Task: estimate the r2SCAN+D4 result for Cl7 Nb1 Zn1 [P1].
Answer: theoretical band gap 1.71 eV

Task: estimate the hybrid DFT (HSE06) result for cubic perovskite KCaCl₃.
Answer: theoretical band gap 6.05 eV

Q: What does hybrid DFT (HSE06) give for K1 Li5 Se3 [Imm2]?
A: The theoretical band gap is 2.98 eV.

Task: estimate the hybrid DFT (HSE06) result for In1 N4 Nb1 Ti1 [Cmc2₁].
Answer: theoretical band gap 1.10 eV

Q: What does hybrid DFT (HSE06) give for Hf1 O3 Pb1 [Amm2]?
A: The theoretical band gap is 3.21 eV.
As measured, Hf1 O3 Pb1 (perovskite, Pbam) has a band gap of 3.4 eV (optical measurement).

Task: estimate the DFT (PBEsol) result for H9 La1 Pd1 Re1 [P6̄m2].
Answer: theoretical band gap 0.00 eV

Q: What does hybrid DFT (HSE06) give for Al1 Hg1 S2 [C2/m]?
A: The theoretical band gap is 2.96 eV.

Task: estimate the hybrid DFT (HSE06) result for F9 Sn2 Ta1 [P3̄m1].
Answer: theoretical band gap 5.48 eV

Task: estimate the hybrid DFT (HSE06) result for double perovskite Ca₂ZnWO₆.
Answer: theoretical band gap 4.69 eV

Q: What does DFT (r2SCAN) give for La1 O9 V3 [P2₁/m]?
A: The theoretical band gap is 2.93 eV.

Task: estimate the r2SCAN+rVV10 result for Cs1 F4 Nb1 O1 [P4].
Answer: theoretical band gap 5.24 eV

Task: estimate the hybrid DFT (HSE06) result for Cd1 La1 O1 Sb1 [P4/nmm].
Answer: theoretical band gap 1.33 eV

Task: estimate the hybrid DFT (HSE06) result for zinc blende ZnS [F4̄3m].
Answer: theoretical band gap 3.38 eV
Experiment gives ZnS (F-43m) a band gap of 3.7 eV (zinc blende).

Task: estimate the hybrid DFT (HSE06) result for Pt1 Se2 [P3̄m1].
Answer: theoretical band gap 0.85 eV
As measured, Pt1 Se2 (1T, P-3m1) has a band gap of 0.62 eV (film, bilayer, scanning tunneling spectroscopy).

Task: estimate the hybrid DFT (HSE06) result for Cu1 Hf1 Se5 Ta1 [Cmc2₁].
Answer: theoretical band gap 0.00 eV

Q: What does hybrid DFT (HSE06) give for Hg2Nb2O6Se [I-42d]?
A: The theoretical band gap is 3.18 eV.

Task: estimate the hybrid DFT (HSE06) result for C1 N3 Sb1 [R3̄c].
Answer: theoretical band gap 2.16 eV

Task: estimate the r2SCAN+rVV10 result for Mg2 Pt1 Zn1 [Fm3̄m].
Answer: theoretical band gap 0.00 eV

Task: estimate the r2SCAN+rVV10 result for Sc2 Zn5 [P4/mbm].
Answer: theoretical band gap 0.00 eV

Task: estimate the DFT (r2SCAN) result for Al4 Ca2 Se7 Te1 [Pm].
Answer: theoretical band gap 3.12 eV

Q: What does DFT (r2SCAN) give for Al3 Ga2 Os1 Th3 [P6̄2m]?
A: The theoretical band gap is 0.00 eV.

Q: What does hybrid DFT (HSE06) give for cubic Cs₂AgSbBr₆?
A: The theoretical band gap is 1.48 eV.
Experiment gives Cs2AgSbBr6 (Fm-3m) a band gap of 1.64 eV (double perovskite, indirect).

Q: What does hybrid DFT (HSE06) give for Ag1 La1 Te2 [P4̄2₁m]?
A: The theoretical band gap is 1.66 eV.

Q: What does DFT (r2SCAN) give for Mo1 Na2 O6 Ti1 [R3]?
A: The theoretical band gap is 2.51 eV.